Calculated properties

SnS [#62] by AM05 -> V/N 23.7 Å3/atom [experiment: volume 24.54 Å³/atom (diffraction)]
α-Ga2O3 [#167] by PBE -> V/N 10.1 Å3/atom [experiment: Ga2O3 (C2/m): volume 10.44 Å³/atom (273 K, diffraction)]
NiS2 [#62] by PET-OMat-S (machine-learned potential) -> V/N 15.4 Å3/atom [experiment: NiS2 (Pa-3): volume 15.24 Å³/atom (135 K, diffraction)]
ScGaO3 [#148] by PBEsol -> V/N 10.6 Å3/atom